DFT-PBEsol gives Ge substituting for Si (next to 3 Co, 6 Si and 1 Ti) in TiCoNiSi6 (space group P3m1) (1 in 24) an electronic density of states near the Fermi level (within about 0.4 eV) of 0.306 states/eV per atom.
DFT-PBEsol predicts that ε-TiH2 (space group I4/mmm) has an electronic density of states near the Fermi level (within about 0.4 eV) of 0.392 states/eV per atom.
DFT-r2SCAN gives WHfMo2S5Se3 (space group Pm) an electronic density of states near the Fermi level (within about 0.4 eV) of 0.234 states/eV per atom.
DFT-PBE predicts that the (11-20) face of niccolite (nickel monoarsenide) (5.4 Å thick) has an electronic density of states near the Fermi level (within about 0.4 eV) of 0.643 states/eV per atom.
DFT-PBEsol gives P incorporated on the N sublattice (P(N)) (next to 3 Hf and 3 Zr) in HfZr2CN2 (space group P3m1) (1/8 substitution) an electronic density of states near the Fermi level (within about 0.4 eV) of 0.295 states/eV per atom.
DFT-PBE gives a neutral vacancy on the Ti sublattice (V(Ti)) (site 1 of 3) in TaTi3Si4 (space group Pmmm) (supercell size: 32 atoms) an electronic density of states near the Fermi level (within about 0.4 eV) of 0.613 states/eV per atom.
DFT-r2SCAN predicts that O incorporated on the C sublattice (O(C)) in rock-salt titanium(IV) carbide (1/16 substitution) has an electronic density of states near the Fermi level (within about 0.4 eV) of 0.173 states/eV per atom.
DFT (LDA) predicts that a neutral Ti vacancy in 1T-TiS2 (space group P-3m1) (under +3% of biaxial strain in the (0001) plane, 27-atom cell) has an electronic density of states near the Fermi level (within about 0.4 eV) of 0.402 states/eV per atom.
DFT-PBEsol gives W2TaMoGe2Si6 (space group I4mm) an electronic density of states near the Fermi level (within about 0.4 eV) of 0.249 states/eV per atom and a WMoGeSi3–WTaGeSi3 mixing energy (P4mm endmembers as reference) of 9.806 meV atom⁻¹.
DFT-r2SCAN gives Si incorporated on the P sublattice (Si(P)) in Ga2Al2N2AsP (space group P2) (1/4 substitution) an electronic density of states near the Fermi level (within about 0.4 eV) of 0.153 states/eV per atom.
DFT-r2SCAN predicts that Nb4VSe8 (space group P63/mmc) has an electronic density of states near the Fermi level (within about 0.4 eV) of 0.339 states/eV per atom, a spin polarisation near the Fermi level of 15.75 % and a maximum local spin moment of 1.770 μB.
PBE+D3(BJ) gives Ta2Se3S2 (space group C2/m) an electronic density of states near the Fermi level (within about 0.4 eV) of 0.294 states/eV per atom.
DFT-PBEsol gives 4H-barium ruthenium trioxide (space group P63/mmc) (remark: doubtful) an electronic density of states near the Fermi level (within about 0.4 eV) of 0.588 states/eV per atom.
r2SCAN+rVV10 predicts that a neutral Ir-on-Nb antisite in Ta2NbIr (space group Fm-3m) (32-atom cell) has an electronic density of states near the Fermi level (within about 0.4 eV) of 0.607 states/eV per atom.
DFT-PBE predicts that Al substituting for In (next to 10 Au and 2 Ni) in Ni5Au7AgIn3 (space group Amm2) (1 in 6) has an electronic density of states near the Fermi level (within about 0.4 eV) of 0.623 states/eV per atom.
DFT-PBEsol predicts that a neutral vacancy on the Ni sublattice (V(Ni)) (10-fold site) in Th2Ni17 (space group P63/mmc) (supercell size: 38 atoms) has an electronic density of states near the Fermi level (within about 0.4 eV) of 1.400 states/eV per atom, a spin polarisation near the Fermi level of -31.82 %, a total magnetic moment per cell of 9.364 μB and a maximum local spin moment of 0.403 μB.
DFT-PBEsol gives a neutral Al-on-Ti antisite in TiCuAl2 (space group P4/mmm) (32-atom cell) an electronic density of states near the Fermi level (within about 0.4 eV) of 0.431 states/eV per atom.
DFT-PBEsol gives Au2InGa2 (space group P63/mmc) an electronic density of states near the Fermi level (within about 0.4 eV) of 0.325 states/eV per atom.
optB88-vdW predicts that a neutral vacancy on the Te sublattice (V(Te)) (next to 3 Ge and 3 Te) in GST-124 (space group R-3m) (supercell size: 28 atoms) has an electronic density of states near the Fermi level (within about 0.4 eV) of 0.503 states/eV per atom.
SCAN gives Pt substituting for Fe (site 2 of 3) in Fe5Co2Ni3 (space group P2/m) (20% Pt) an electronic density of states near the Fermi level (within about 0.4 eV) of 0.742 states/eV per atom, a spin polarisation near the Fermi level of -59.00 %, a total magnetic moment per cell of 17.23 μB and a maximum local spin moment of 2.971 μB.
r2SCAN+SOC gives a neutral Mo antisite on the W site (Mo(W)) (site 1 of 2) in TaW2MoN4 (space group P3m1) (supercell size: 32 atoms) an electronic density of states near the Fermi level (within about 0.4 eV) of 0.337 states/eV per atom.
r2SCAN+SOC predicts that Ge substituting for Sb in Cu2Sb (space group P4/nmm) (1 in 8) has an electronic density of states near the Fermi level (within about 0.4 eV) of 0.288 states/eV per atom.
vdW-DF predicts that Cu incorporated on the Au sublattice (Cu(Au)) in LaAu (space group Cmcm) ((001)-oriented, in-plane biaxial strain of -0.5%, 1 of 12 sites doped) has an electronic density of states near the Fermi level (within about 0.4 eV) of 0.849 states/eV per atom.
DFT-PBEsol predicts that fcc cobalt metal has an electronic density of states near the Fermi level (within about 0.4 eV) of 1.143 states/eV per atom, a spin polarisation near the Fermi level of -60.81 %, a Voigt–Reuss–Hill shear modulus of 110.0 GPa, an E_VRH of 285.0 GPa, a C11 of 317.5 GPa and a C12 of 189.3 GPa. As measured, Co (Fm-3m) has a Young's modulus of 199.7 GPa (β (fcc), 298 K), a C11 of 225 GPa (298 K) and a C12 of 160 GPa (298 K). As measured, Co (P63/mmc) has a shear modulus of 76.532 GPa.
DFT-PBEsol gives a neutral native Nb interstitial (Nb(i)) in Nb5Se4 (space group I4/m) (supercell size: 27 atoms) an electronic density of states near the Fermi level (within about 0.4 eV) of 0.566 states/eV per atom.
DFT-PBEsol predicts that Fe incorporated on the Ni sublattice (Fe(Ni)) (site 2 of 4) in Co5PdNi4 (space group P3m1) (25% Fe doping) has an electronic density of states near the Fermi level (within about 0.4 eV) of 1.184 states/eV per atom, a spin polarisation near the Fermi level of -56.85 %, a total magnetic moment per cell of 12.89 μB and a maximum local spin moment of 2.332 μB.
revTPSS predicts that Mo6SnS8 (space group R-3) (remark: doubtful) has an electronic density of states near the Fermi level (within about 0.4 eV) of 0.465 states/eV per atom.
DFT-PBE predicts that Sn3Ge8Si3 (space group Cm) has an electronic density of states near the Fermi level (within about 0.4 eV) of 0.083 states/eV per atom.
optB88-vdW gives Y incorporated on the Hf sublattice (Y(Hf)) (6-fold site) in Hf2S2SeTe (space group P3m1) (1/8 substitution) an electronic density of states near the Fermi level (within about 0.4 eV) of 0.226 states/eV per atom.
DFT (LDA) predicts that Ba2LiOsO6 (space group Fm-3m) (remark: doubtful) has an electronic density of states near the Fermi level (within about 0.4 eV) of 0.372 states/eV per atom.
DFT-r2SCAN gives MoAl5 (space group P6322) an electronic density of states near the Fermi level (within about 0.4 eV) of 0.184 states/eV per atom.
DFT-r2SCAN predicts that In incorporated on the Sn sublattice (In(Sn)) in PtAuSn2 (space group P-3m1) (1/18 substitution) has an electronic density of states near the Fermi level (within about 0.4 eV) of 0.390 states/eV per atom.